compound & space group & case & theory & remark & result & experiment \\
\hline
rubidium magnesium chromium fluoride Rb$_{2}$MgCrF$_{6}$ & P4/mmm & - & HSE06 & - & theoretical smallest direct gap 3.49 eV; D$_{calc}$ 4.13 g/cm³ & - \\
SrGe$_{2}$O$_{5}$ & Pbam & - & HSE06 & - & theoretical smallest direct gap 4.27 eV; D$_{calc}$ 5.62 g/cm³; E$_{compound}$ − E$_{competing}$ phases 59 meV atom⁻¹ & - \\
manganese thiochromite & Pm & - & r2SCAN & - & largest atom-resolved magnetic moment 4.23 Bohr magnetons; saturation magnetization 0.79 T; energetic preference for ferromagnetism over the lowest-lying alternative ordering -6 meV per magnetic atom & MnCr2S4 (Fd-3m): ordered moment 4.7 μB (powder, for Mn, 4.2 K, neutron diffraction); MnCr2S4 (spinel, Fd-3m): saturation moment per atom 0.181 μB (4.2 K, at 10 kOe) \\
ScIrH & P4/mmm & element: H & r2SCAN & - & mean binding energy of hydrogen in the compound 0.10 eV per atom; ΔV/V$_{0}$ on H insertion (V$_{0}$ = volume of the H-free host) 8.3 %; ΔE vs. competing phases (all H extracted) -122 meV atom⁻¹; abs(ΔV/V$_{empty}$) on insertion of its H 8.3 %; average binding energy per H atom 0.10 eV & - \\
gadolinium cobalt silicide GdCoSi$_{2}$ & Cmcm & - & r2SCAN & - & D$_{calc}$ 6.92 g/cm³; E$_{compound}$ − E$_{competing}$ phases 5 meV atom⁻¹; E$_{coh}$ 5.24 eV per atom; density of states at the Fermi energy 0.41 per eV per atom & - \\
LuPtSi & P-62m & - & PBE & - & V/N 17.6 Å³ per atom & - \\
tungsten cobalt boride WCo$_{2}$B$_{3}$ & P2$_{1}$/m & - & r2SCAN & - & V/N 8.7 Å³ per atom & - \\
double perovskite Sr$_{2}$ErRuO$_{6}$ & - & - & r2SCAN & 4f moments left out & magnetization M 0.00 μB per atom & - \\
Li2Cu2HfSe4 & Pban & - & PBE & - & formation enthalpy -0.84 eV per atom & - \\
cesium iron gold oxide Cs$_{2}$Fe$_{2}$AuO$_{3}$ & P6$_{3}$ & - & r2SCAN & - & V/N 23.8 Å³ per atom & - \\
TiTc2O6 & P21/c & - & r2SCAN & - & magnetization M 0.00 μB per atom & - \\
scandium silicide Sc$_{5}$Si$_{3}$ & I4/mcm & - & PBE & - & magnetization M 0.08 μB per atom & - \\
rubidium manganese fluoride Rb$_{8}$Mn$_{4}$F$_{19}$ & Pm$\bar{3}$m & - & r²SCAN+U & - & D$_{calc}$ 3.64 g/cm³; E$_{compound}$ − E$_{competing}$ phases 29 meV atom⁻¹ & - \\
Co-Zn-Al compound CoZnAl & Fdd2 & - & r2SCAN & - & D$_{calc}$ 6.75 g/cm³; E$_{coh}$ 3.44 eV per atom; density of states at the Fermi energy 0.098 per eV per atom & - \\
K-Hg-Pb compound K$_{2}$HgPb$_{4}$ & I$\bar{4}$2m & - & HSE06 & - & theoretical smallest direct gap 0.78 eV & - \\
Hg$_{3}$B$_{4}$O$_{8}$ & P$\bar{1}$ & - & r²SCAN+rVV10 & - & incompressibility 37 GPa & - \\
Cr$_{5}$TeI$_{8}$ & C2/m & - & r2SCAN & - & formation enthalpy -0.55 eV per atom & - \\
ZnGaZrN3 & R3m & - & r²SCAN+rVV10 & - & magnetization M 0.00 μB per atom & - \\
La2MgGeO6 & R-3 & - & PBE & - & D$_{calc}$ 6.47 g/cm³; E$_{compound}$ − E$_{competing}$ phases 16 meV atom⁻¹; E$_{coh}$ 6.06 eV per atom & - \\
Y-Pd compound Y$_{3}$Pd$_{4}$ & R$\bar{3}$ & - & r2SCAN & - & D$_{calc}$ 7.98 g/cm³; E$_{compound}$ − E$_{competing}$ phases -7 meV atom⁻¹; E$_{coh}$ 5.04 eV per atom; density of states at the Fermi energy 0.39 per eV per atom & - \\
La$_{5}$Cu$_{4}$P$_{4}$O$_{4}$Cl$_{2}$ & I4/mmm & - & r2SCAN & - & V/N 17.8 Å³ per atom & - \\
iron nickel arsenide Fe$_{3}$Ni$_{4}$As$_{4}$ & C2/m & - & r2SCAN & - & magnetization M 0.00 μB per atom & - \\
thallium strontium fluoride TlSrF$_{3}$ & P2$_{1}$/m & - & r2SCAN & - & formation enthalpy -3.24 eV per atom & - \\
Ba$_{2}$RuO$_{3}$(BO$_{3}$) & R$\bar{3}$m & - & r2SCAN & the magnetic order is undecided & magnetization M 0.00 μB per atom & - \\